LDA predicts that β-silicon nitride has a volume of 10 Å³ per atom. In experiments on it, the volume is 10.40 Å³/atom (295 K, diffraction).

HSE06 gives VPt [P2<sub>1</sub>/m] a volume of 14 Å³ per atom. As measured, VPt (P4/mmm) has a volume of 14.08 Å³/atom (diffraction).

HSE06 predicts that scandium dioxide [C2/m] has a volume of 10 Å³ per atom.

PBEsol predicts that Lu<sub>2</sub>AsBi [R-3m] (+1.2% biaxial strain in the (0001) plane) has a volume of 26 Å³ per atom.